Computed values

MoSeS (#12), two-dimensional (2D) nanosheet, 2 layers | r2SCAN | electron affinity 4.15 eV
Cd2ZnTe3 (#156), (11-20)-oriented surface, 6.9 Å film | HSE06@PBE | electron affinity 3.55 eV
ordered In0.5Ga0.5S0.5Se0.5 (#186), two-dimensional (2D) nanosheet, 1 layer | rev-vdW-DF2 (remark: doubtful) | electron affinity 4.35 eV
Ta2O5 (Cmmm), (010) surface, 19.5 Å film | WC | electron affinity 4.96 eV; vs experiment: Ta2O5 (phase not stated): electron affinity = 3.3 eV
AgGaSbCl (R3m), (11-20) surface, 8.7 Å film | LDA | electron affinity 3.85 eV
ordered Ge0.5Si0.5O2 (#109), (110)-oriented surface, 6.5 Å film | PBEsol | electron affinity 5.47 eV
MgPbO2 (#99), two-dimensional (2D) nanosheet, 2 layers | r2SCAN (remark: doubtful) | electron affinity 2.29 eV
Sb2O3 (Pccn), (001) surface, 5.4 Å film | PBE | electron affinity 5.15 eV
ordered CdS0.2Se0.4Te0.4 (#160), (11-20)-oriented surface, 4.5 Å film | PBEsol | electron affinity 3.78 eV
Si5CGe4 (#44), (100)-oriented surface, 3.7 Å film | PBE | electron affinity 4.21 eV
InGaAlN3 (#4), (001)-oriented surface, 9.8 Å film | LDA | electron affinity 4.69 eV
WMo2S3Se3 (#8), two-dimensional (2D) nanosheet, 1 layer | r²SCAN+rVV10 (remark: doubtful) | electron affinity 3.61 eV
Cd2ZnS2Se (#44), (010)-oriented surface, 12.2 Å film | HSE06@PBE | electron affinity 4.00 eV
orthorhombic GeS (#62), two-dimensional (2D) nanosheet, 3 layers | HSE03 | electron affinity 3.39 eV; vs experiment: GeS (Pnma): electron affinity = 4.11 eV (photoemission ionisation energy minus band gap)
Sb2Te3 (#166), two-dimensional (2D) nanosheet, 3 layers | PBEsol+D3(BJ) | electron affinity 4.16 eV
MgBr2, sheet | PBE+D3(BJ) | electron affinity 2.22 eV
ZnSiCS (#160), (11-20)-oriented surface, 8.2 Å film | PBEsol+D3(BJ) | electron affinity 4.01 eV
Si3GeSn2 (#156), (11-20)-oriented surface, 8.4 Å film, hydrogen-capped | PBE | electron affinity 3.49 eV
wurtzite ZnO (P63mc), (10-10) surface, 11.4 Å film | PBEsol | electron affinity 5.05 eV; vs experiment: electron affinity = 4.6 eV ((10-10) face)
ordered In0.25Ga0.5Al0.25Sb (#156), (11-20)-oriented surface, 11.0 Å film | LDA | electron affinity 4.05 eV
1T-SnSe2, two-dimensional (2D) nanosheet, 2 layers | PBE+D3 | electron affinity 5.40 eV; vs experiment: SnSe2 (P-3m1): electron affinity = 5.18 eV (n-type)
Hf2ZrSe6 (#162), two-dimensional (2D) nanosheet, 4 layers | PBE+D3(BJ) | electron affinity 5.16 eV
corundum-type Ga2O3, (10-11)-oriented surface, 6.3 Å film | PBE | electron affinity 5.21 eV; vs experiment: Ga2O3 (C2/m): electron affinity = 4 eV (approximate)
ordered In0.8Ga0.2As (#44), (100)-oriented surface, 6.5 Å film | SCAN | electron affinity 4.42 eV